Within PBEsol, Mg$_2$Zn$_4$S$_5$Se [Pmm2] is found to have a lowest q = 0 optical phonon frequency ν$_{opt}$ (minus sign if imaginary) of -79.03 cm⁻¹. Within r²SCAN+D3(BJ)-ATM, YOI [R-3m] is found to have an atomic volume of 23.6 Å^3/atom. Within PET-OMAD-S (machine-learned potential), Mg$_3$CdAs$_8$ [C222] is found to have a formation energy of -0.24 eV per atom. CaZn$_2$Al$_2$Se$_6$ [P1] was studied in HSE06, where its calculated minimum direct band gap equals 2.854 eV. Within rev-vdW-DF2, HgSnSe [Cmme] is found to have a calculated energy band gap of 0.00 eV. Within PBEsol, Sc$_2$S$_2$Te [Immm] (+4.5% isotropic strain within the (100) plane) is found to have a lowest q = 0 optical phonon frequency ν$_{opt}$ (minus sign if imaginary) of 49.49 cm⁻¹. Within mBEEF, Sr$_5$Mg [P-62m] is found to have a formation energy of 0.08 eV per atom. Hf$_3$TaP$_4$ [P3m1] was studied in LDA, where its density of states N(E) averaged over approximately E$_F$ ± 0.2 eV equals 0.321 states/eV per atom. Ba$_2$SrRuO$_6$ [R-3] was studied in PBEsol (remark: not the ground state), where its atomic volume equals 15.2 Å^3/atom. Ta$_4$NbW$_5$ [P4/mmm] was studied in WC, where its formation energy equals -0.10 eV per atom. Within vdW-DF-cx, VWCN [P3m1] (-0.8% uniaxial deformation along [11-20]) is found to have a density of states N(E) averaged over approximately E$_F$ ± 0.2 eV of 0.215 states/eV per atom, an avg. Fermi velocity v$_F$ of 2.731 10⁵ m/s, a strain-induced change in total energy of 1.183 meV/atom and a σ (uniaxial, tension positive) of -4.881 GPa. MoNbAl$_6$ [Cmmm] was studied in PBEsol, where its atomic volume equals 15.2 Å^3/atom. InBPAs [P3m1] was studied in PBEsol (remark: without LO-TO splitting), where its top zone-centre optical mode equals 691 cm⁻¹. Within r2SCAN, AlGaP$_2$O$_8$ [C2] is found to have a highest Gamma-point phonon wavenumber of the calculated cell of 1208 cm⁻¹ and an alloy formation enthalpy from the C2221 parent compounds GaPO$_4$ and AlPO$_4$ of 0.212 meV/atom. Sc$_2$Co$_3$PtAg$_2$ [Fmmm] was studied in r2SCAN (remark: doubtful: the cell and its end members may not have kept one structure), where its alloy formation enthalpy from the P4/mmm parent compounds ScPt$_2$Ag and ScCo$_2$Ag equals 13.44 meV/atom. HgS [R3m] was studied in revTPSS, where its calculated energy band gap equals 0.00 eV. Measurements on HgS (P3221) find a band gap of 2.27 eV (roughly, an optical gap, at an unstated temperature). Within MACE-MPA-0 (machine-learned potential), ZnSiO$_3$ [R-3c] is found to have a Hill shear modulus of 36.66 GPa, a Young's modulus E in the Hill approximation of 98.64 GPa, a single-crystal elastic constant C11 of 212.5 GPa, a single-crystal elastic constant C12 of 114.8 GPa, a single-crystal elastic constant C13 of 55.47 GPa and a single-crystal elastic constant C33 of 132.8 GPa. Within PBEsol, ZnHg$_2$SeTe$_2$ [P3m1] (remark: without LO-TO splitting) is found to have a top zone-centre optical mode of 184 cm⁻¹. Within PBEsol, InGaS2Se [Cm] (+2.25% biaxial strain in the (001) plane) is found to have an atomic volume of 24.9 Å^3/atom. GdCuOSe [P4/nmm] (+1.5% uniaxial strain along [100]) was studied in PBEsol, where its lowest q = 0 optical phonon frequency ν$_{opt}$ (minus sign if imaginary) equals 57.18 cm⁻¹. Within PBEsol, Zn$_3$HgSe$_4$ [Amm2] is found to have an atomic volume of 25.2 Å^3/atom. Within r2SCAN, In$_2$Se [P-3m1] (-1.5% isotropic strain within the (11-20) plane) (remark: without LO-TO splitting) is found to have a top zone-centre optical mode of 129 cm⁻¹. AlGaPSb [Cc] was studied in HSE06, where its atomic volume equals 24.4 Å^3/atom. BeHg$_2$Zn$_2$Se$_5$ [I-4m2] (+1.2% uniaxial deformation along [100]) was studied in r²SCAN+rVV10, where its calculated minimum direct band gap equals 0.775 eV.